Simulation summary

Q: What does a learned potential, at 300 K with vibrations, on a structure that the potential relaxed and DFT didn't give for LiNiAsO$_{4}$ (space group Imma)?
A: The V(300 K) from an ML potential including phonons is 9.62 Å³/atom.

Task: estimate the a learned potential, at 300 K with vibrations, on a structure that the potential relaxed and DFT didn't result for Zr$_{6}$Co$_{16}$As$_{7}$ (space group Fm$\bar{3}$m).
Answer: V(300 K) from an ML potential including phonons 13.13 Å³/atom

Q: What does a learned potential, at 300 K with vibrations, on a structure that the potential relaxed and DFT didn't give for Ba$_{6}$CeO$_{8}$ (space group Fm$\bar{3}$m)?
A: The V(300 K) from an ML potential including phonons is 21.53 Å³/atom.

Q: What does a learned potential, at 300 K with vibrations, on a structure that the potential relaxed and DFT didn't give for ZrReCo (space group Imma)?
A: The V(300 K) from an ML potential including phonons is 15.64 Å³/atom.

Q: What does a learned potential, at 300 K with vibrations, on a structure that the potential relaxed and DFT didn't give for Cs$_{2}$SrNiF$_{6}$ (space group Fm$\bar{3}$m)?
A: The V(300 K) from an ML potential including phonons is 17.51 Å³/atom.

Task: estimate the a learned potential, at 300 K with vibrations, on a structure that the potential relaxed and DFT didn't result for Cu4AgCd2 (space group R-3).
Answer: V(300 K) from an ML potential including phonons 15.18 Å³/atom

Q: What does a learned potential, at 300 K with vibrations, on a structure that the potential relaxed and DFT didn't give for Ti$_{2}$Cu$_{2}$B$_{3}$ (space group Cmcm)?
A: The V(300 K) from an ML potential including phonons is 10.10 Å³/atom.

Q: What does a learned potential, at 300 K with vibrations, on a structure that the potential relaxed and DFT didn't give for Sc$_{6}$Fe$_{15}$Ga$_{8}$ (space group Fm$\bar{3}$m)?
A: The V(300 K) from an ML potential including phonons is 14.48 Å³/atom.

Task: estimate the a learned potential, at 300 K with vibrations, on a structure that the potential relaxed and DFT didn't result for LaSe (space group Fm-3m).
Answer: V(300 K) from an ML potential including phonons 27.73 Å³/atom
When it is measured, the volume is 27.60 Å³/atom (diffraction).

Q: What does a learned potential, at 300 K with vibrations, on a structure that the potential relaxed and DFT didn't give for Be$_{2}$SiO$_{4}$ (space group R$\bar{3}$)?
A: The V(300 K) from an ML potential including phonons is 8.82 Å³/atom.
Experiment gives it a volume of 8.82 Å³/atom (diffraction).

Q: What does a learned potential, at 300 K with vibrations, on a structure that the potential relaxed and DFT didn't give for AlSb (space group F-43m)?
A: The V(300 K) from an ML potential including phonons is 28.94 Å³/atom.
Measurements on AlSb (F-43m) find a volume of 28.86 Å³/atom (diffraction).

Q: What does a learned potential, at 300 K with vibrations, on a structure that the potential relaxed and DFT didn't give for Ba$_{2}$SrCr$_{2}$MoO$_{9}$ (space group P6$_{3}$/mmc)?
A: The V(300 K) from an ML potential including phonons is 12.77 Å³/atom.